With Stillinger-Weber (force field), we obtain for Cd3HgSeS3 (P1) a bulk modulus of 60 GPa.
With PET-OMAD-S (machine-learned potential), we obtain for Al2MgB6 (No. 191) a bulk modulus of 162 GPa.
Calculations on ordered In0.5Al0.5Cl3 (No. 5) with HSE06+D3 yield a bulk modulus of 16 GPa.
With DFT (r2SCAN), we obtain for TlRbLa2O4 (P-6m2) a bulk modulus of 75 GPa.
Calculations on RhCoAl2 (Fm-3m) with MACE-MPA-0 (machine-learned potential) yield a bulk modulus of 192 GPa.
Calculations on BaHSI (No. 186) with DFT (r2SCAN) yield a bulk modulus of 19 GPa.
With DFT (PBEsol), we obtain for Al4Ti3Ru (No. 123) a bulk modulus of 139 GPa.
Calculations on VGeO4 (No. 82) with DFT (r2SCAN) yield a bulk modulus of 18 GPa.
Calculations on AgLa3O6 (No. 10) (on the lattice of La3CuO6) with SevenNet-0+D3(BJ) (machine-learned potential) yield a bulk modulus of 116 GPa.
With DFT (PBEsol), we obtain for Ni5GeAs (No. 123) a bulk modulus of 198 GPa.
Calculations on ω-tungsten diboride with hybrid DFT (HSE06) yield a bulk modulus of 348 GPa. When WB2 (P63/mmc) is measured, the bulk modulus is 349 GPa (powder, ultrasonic).
With MACE-MPA-0 (machine-learned potential), we obtain for Ni7Mn3 (No. 12) (remark: not the ground state) a bulk modulus of 169 GPa.
Calculations on Tl2NiF6 (No. 164) with DFT (r2SCAN) yield a bulk modulus of 33 GPa.
Calculations on SnCs2Cl4I2 (No. 139) with DFT (r2SCAN) yield a bulk modulus of 11 GPa.
Calculations on Zn3FeLu4 (No. 123) with DFT (r2SCAN) yield a bulk modulus of 81 GPa.
Calculations on K3TeO3F3 (No. 146) with DFT (r2SCAN) yield a bulk modulus of 38 GPa.